First-principles data

Formula & Theory & E$_{f}$ [eV atom⁻¹] & expt. \\
\hline
MnP-type iridium monosilicide & r²SCAN & -0.73 & formation enthalpy -129 kJ/mol, or -0.667 eV per atom \\